First-principles data

At the HSE06+D3 level, COTe (R3m) shows a mean atomic volume of 30 A^3/atom.
At the r2SCAN level, NiCuO6 (R-3) (using the NiCuF6 cell parameters) shows a DOS near E_F (about ±0.2 eV) of 1.228 states/eV per atom.
According to HSE06, Hg4Zn3Te7 (R3m) (R3m order with 29% unlike pairs) has a calculated min. direct gap of 0.499 eV.
According to PBEsol, Pt3Pd2In (Fddd) (at a pressure of 10 GPa) has a DOS near E_F (about ±0.4 eV) of 0.790 states/eV per atom.
At the HSE06 level, GaBAs2 (P-4m2) shows a calculated min. direct gap of 1.417 eV.
At the TPSS level, Ti4CoNi3Si4 (Pm) shows a DOS near E_F (about ±0.4 eV) of 0.660 states/eV per atom.
According to r2SCAN, Li3GaH6 (C2/m) (remark: doubtful) has a mean nearest-neighbour distance of 1.794 Å, a unit-cell parameter a of 8.521 Å, a b lattice parameter of 5.005 Å, a c of 4.704 Å and a mean bond length between the Ga site and its 6 nearest neighbours of 1.752 Å.
According to rVV10+SOC, Fe3S4 (R-3m) (remark: doubtful) has a DOS near E_F (about ±0.2 eV) of 1.268 states/eV per atom, a largest single-site spin moment (m_max) of 2.704 μB and a maximum magnitude of the site-projected orbital moment of 0.086 μB. In experiments on Fe3S4 (Fd-3m), the ordered moment is 3.25 μB (for Fe, on the octahedral site, the larger of the two, at 10 K, by neutron powder diffraction).
According to HSE06, Mg2Zn3S2Se3 (Imm2) has a conduction-band effective mass of 0.18 m_0.
At the BEEF-vdW level, FeAu7 (Fm-3m) shows a DOS near E_F (about ±0.2 eV) of 0.908 states/eV per atom, a spin polarization near E_F of -66.00 % and a largest single-site spin moment (m_max) of 3.002 μB.
According to PBEsol, Ta2Ir (I4/mmm) has a DOS near E_F (about ±0.2 eV) of 0.931 states/eV per atom and an average Fermi velocity of 3.820 10⁵ m/s.
At the rSCAN level, Y2CoNi (P4/mmm) shows a calculated energy gap of 0.0 eV.